First-principles data

Ca8N4Se in I-4m2 / DD-r2SCANH / calculated width of the largest electronic gap close to E_F: 1.552 eV / calculated energy gap between occupied and unoccupied states: 1.552 eV
TaSe2 in R-3m, sheet, 1 layer / rVV10 / work function Φ: 4.77 eV [lab value: TaSe2 (P63/mmc): work function 5.5 eV (film, 4 layers, in-situ ultraviolet photoemission)]
CrAl in Fd-3m, neutral Cr_Al, 32-atom cell / r2SCAN meta-GGA (remark: doubtful) / average outward displacement of the defect's nearest neighbors: -0.055 angstrom / largest atomic shift in the host crystal: 0.080 angstrom
(110) orthorhombic Mo2C surface, 11.1 Å film / HSE06 hybrid DFT / work function Φ: 3.82 eV [lab value: Mo2C (phase not stated): work function 4.74 eV]
(010) B4NP2As surface in Cm, 7.6 Å film / r2SCAN meta-GGA / mean distance to the closest neighbouring atom: 1.761 angstrom / height difference between the highest and lowest nuclei in the film: 7.006 angstrom / shortest interatomic distance d_min: 1.429 angstrom
CoNi3Si8 in Cmmm, neutral V_Ni (site 2 of 2), 24-atom cell, from the pure elements / DFT (PBEsol) / defect formation energy: 2.60 eV
(010) Bi3InSe6 surface in P21/m, 4.1 Å film / N12 (remark: doubtful: it includes the strain energy of another functional's geometry) / surface formation energy: 0.10 J m-2
YNi6Ge6 in P-31m / r2SCAN meta-GGA / DOS within ~0.4 eV of E_F: 0.522 states/eV per atom
La2FeZnC in P4/mmm, Ga_Zn, 25% Ga / r2SCAN meta-GGA / unit-cell edge length a: 5.388 angstrom / c-axis lattice parameter: 3.705 angstrom / change in average atomic volume: 2.916 %
(11-20) Ru5Ni3 surface in P3m1, 6.6 Å film / DFT (PBEsol) / mean distance to the closest neighbouring atom: 2.444 angstrom / height difference between the highest and lowest nuclei in the film: 5.250 angstrom / shortest interatomic distance d_min: 2.340 angstrom
ε-InSe, Y_In (site 1 of 2), 25% Y / HSE06+D3 / average nearest-neighbor distance at the 4-coordinate dopant site: 2.865 angstrom / change in average atomic volume: 3.046 %
Ta2NbGa2 in P4/mbm / HSE06 hybrid DFT (remark: doubtful: it includes the strain energy of another functional's geometry) / formation enthalpy: -0.40 eV atom⁻¹